Crystal & Symmetry & Case & Functional & Result & lab value \\
\hline
Zr$_2$CS MAX phase & - & carbon-site boron, substituted fraction x = 1/8 & r²SCAN & cell parameter a 3.436 Å; lattice parameter c 12.22 Å; mean distance between the dopant and its 6 nearest neighbours 2.363 Å; lattice volume change on a per-atom basis 0.735 % & - \\
Ge3N4 & I-43d & neutral H interstitial, 28-atom cell, Ge-rich & PET-OMat-S (machine-learned potential) & defect formation enthalpy ΔH$_f$ 0.2 eV & - \\
cadmium arsenide CdAs$_2$ & I4$_1$22 & - & PET-OMAD-S (machine-learned potential) & heat of formation 0.0 eV per atom & formation enthalpy = -4.2 kcal/mol (298 K) \\
HfSn$_2$GeN$_4$ & Cm & - & optB88-vdW & average volume per atom 16 Å^3/atom & - \\
intermetallic Ag$_6$InSn & P4/mmm & neutral vacancy on the indium sublattice, 32-atom supercell & PBE & average outward breathing displacement of the defect's nearest neighbours -0.045 Å; maximum host-atom displacement 0.139 Å & - \\
Mo$_2$TaSbN$_2$ & P4mm & - & PET-OMAD-S (machine-learned potential) & heat of formation -0.2 eV per atom & - \\
SrH$_4$O$_3$ & Pmc2$_1$ & atomically thin sheet, 2-layer slab & PBE+D3(BJ) & ionization energy 6.3 eV & - \\
intermetallic Nb$_2$W$_3$ & Fmmm & (010) surface plane, film thickness 4.5 Å & PBEsol & work function 4.6 eV & - \\
scandium aluminum nitride Sc$_5$Al$_2$N$_7$ & R-3m & nitrogen-site oxygen (site 4 of 4), 14.3% O doping & PBE & computed maximum gap around the Fermi energy 0.395 eV; computed energy of the lowest unoccupied state relative to the highest occupied state 0.000 eV & - \\
intermetallic CoCu$_2$Al & P4mm & copper-site manganese (next to 2 Al, 4 Co and 8 Cu), substituted fraction x = 1/16 & PBEsol & cell parameter a 2.894 Å; lattice parameter c 5.517 Å; mean distance between the dopant and its 14 nearest neighbours 2.631 Å; lattice volume change on a per-atom basis 0.485 % & - \\
zirconium molybdenum oxide ZrMoO$_5$ & Pm & - & r²SCAN & computed bandgap energy 1.2 eV & - \\
Ge$_2$SSe & Cm & (010) surface plane, film thickness 5.8 Å & RPBE & computed direct band gap 0.766 eV & bulk Ge2SSe (alloy, Pnma): smallest direct gap = 1.38 eV (polarised absorption and photoreflectance) \\